Within DFT (r2SCAN), a (10-1)-oriented surface of Ca2C2Te [C2/m] is found to have a surface energy of 0.43 J/m2. Within DFT (r2SCAN), Mg3NbO5 [I4mm] is found to have a theoretical least direct gap of 1.28 eV. Within DFT (r2SCAN), MnFe2Pd [P4/nmm] is found to have a density of 8.55 g/cm³, an energy above competing phases of 26 meV/atom, a cohesive energy of 4.41 eV/atom and a states at Fermi level of 0.44 per eV per atom. GaCl2F [P-1] was studied in r²SCAN+rVV10, where its density equals 3.11 g/cm³, its energy above competing phases equals 10 meV/atom and its cohesive energy equals 3.52 eV/atom. CuAl3O6 [R32] was studied in DFT (r2SCAN), where its net magnetic moment equals 0.00 μB/atom. Within r²SCAN+U, Ga3VO6 [C2/c] is found to have a density of 5.56 g/cm³ and an energy above competing phases of 1 meV/atom. Within DFT (r2SCAN), InZr2TiN5 [Pmn2_1] is found to have a density of 6.02 g/cm³, an energy above competing phases of 107 meV/atom and a cohesive energy of 6.01 eV/atom. Within DFT (PBEsol), Ti3Mn4AlH [Pmmm] is found to have a bulk modulus of 176 GPa. Within r²SCAN+rVV10, Al4As2Se3 [Cmc2_1] is found to have a formation energy of -0.81 eV/atom. Within DFT (r2SCAN), Ba4Ni2O7 [C2/m] is found to have a volume of 15.8 Å³/atom. Within DFT (r2SCAN), the (011) surface of K3NaCd2Bi2O [Immm] is found to have a surface energy of 0.31 J/m2. Within DFT (r2SCAN), MgCuAs [P4/nmm] is found to have a formation energy of -0.43 eV/atom. Within DFT (r2SCAN), Co2VO6 [P-31m] is found to have a formation energy of -1.62 eV/atom. Within DFT (PBEsol), LiFe2Mo3N6 [Cmcm] is found to have a shear modulus of 140 GPa and a Young's modulus of 353 GPa. Within DFT (r2SCAN), MnCu2 [Pbcm] is found to have a density of 8.11 g/cm³, an energy above competing phases of 29 meV/atom, a cohesive energy of 3.70 eV/atom and a states at Fermi level of 0.30 per eV per atom. The (121) surface of ThMnAl [Imma] was studied in DFT (r2SCAN), where its work function equals 3.57 eV. Within DFT (r2SCAN), CaBi2SiO6 [C2/c] is found to have a density of 6.43 g/cm³, an energy above competing phases of 34 meV/atom and a cohesive energy of 5.09 eV/atom. Within DFT (PBEsol), MnHfTi4N5 [P4/nmm] is found to have a density of 7.57 g/cm³, an energy above competing phases of 45 meV/atom and a states at Fermi level of 0.46 per eV per atom. Within r²SCAN+rVV10, NaMoAsS [R3m] is found to have a volume of 18.0 Å³/atom. Al4O5 [P2_1/c] was studied in DFT (r2SCAN), where its formation energy equals -3.01 eV/atom. Within DFT (r2SCAN), HfMo4C5 [P6_3/mmc] is found to have a shear modulus of 230 GPa and a Young's modulus of 562 GPa. Cu2CoSbO5 [C2/m] was studied in r²SCAN+U+rVV10, where its net magnetic moment equals 0.00 μB/atom. Within DFT (r2SCAN), the (10-10) surface of Ca2MnAl3 [P63/mmc] is found to have a surface energy of 1.03 J/m2. Within DFT (r2SCAN), UNb3 [R-3m] is found to have a density of 11.43 g/cm³, an energy above competing phases of 111 meV/atom, a cohesive energy of 6.08 eV/atom and a states at Fermi level of 1.49 per eV per atom. Within r²SCAN+rVV10, AgGa2As [P4/mmm] is found to have a net magnetic moment of 0.00 μB/atom. MnSi2 [I4/mmm] was studied in r²SCAN+rVV10, where its largest atomic moment equals 1.40 μB, its magnetisation equals 0.00 T, its size of the spin polarisation at Fermi level equals 0.00 % and its lead of parallel spins over the best other order equals -17.8 meV per magnetic atom. Within r²SCANh, Li2PtS3 [P-31m] (remark: the crystal is unstable) is found to have an energy of hydrolysis to H2S of -0.43 eV per H₂O. Within DFT (r2SCAN), Ti2Si5 [Cmcm] is found to have a volume of 16.0 Å³/atom. Within r²SCAN+U, MnO2 [I4_1/amd] is found to have a volume of 10.2 Å³/atom. In experiments on MnO2 (P42/mnm), the volume is 9.24 Å³/atom (diffraction). Ta2Zn4N [P-6] was studied in DFT (PBEsol), where its formation energy equals -0.38 eV/atom. Mn5AgAs2 [Amm2] was studied in r²SCAN+rVV10, where its largest atomic moment equals 4.04 μB, its magnetisation equals 0.00 T, its size of the spin polarisation at Fermi level equals 0.00 % and its lead of parallel spins over the best other order equals -155 meV per magnetic atom. Within DFT (r2SCAN), Sr4O3 [R-3m] is found to have a density of 4.45 g/cm³, a cohesive energy of 4.70 eV/atom and a states at Fermi level of 0.307 per eV per atom.